Computed values

rVV10 predicts that HfZrTiS₆ (hafnium zirconium titanium sulfide) (No. 149) (lattice parameters set to HfZrTiSe₆ values) has a wavenumber of the lowest-lying optical phonon at the Brillouin zone centre (negative if imaginary) of -40.84 1/cm.
HSE06 predicts that the Co-Au-Sn compound Co₂AuSn₂ (No. 156) (under 3 GPa pressure) has a calculated band gap Eg of 0.00 eV.
rVV10 gives γ-indium monoselenide (No. 160) (shear strain of +4.5% between the [1-100] and [0001] directions) (remark: without LO-TO splitting) an ω_max(Γ) of 211 1/cm. In the lab, unstrained InSe (γ (3R), R3m) shows a highest zone-centre phonon of 225 cm⁻¹ (single crystal, A1 nonpolar mode, Raman scattering).
LDA gives gallium germanium telluride (No. 12) (+2.25% axial strain in the [100] direction) (remark: doubtful: differences from other cells or methods may come from unequal k-meshes, smearings or other settings; without LO-TO splitting) an ω_max(Γ) of 294 1/cm. As measured, unstrained GaGeTe (alpha, trigonal layered, R-3m) has a highest zone-centre phonon of 296 cm⁻¹ (300 K, Raman scattering).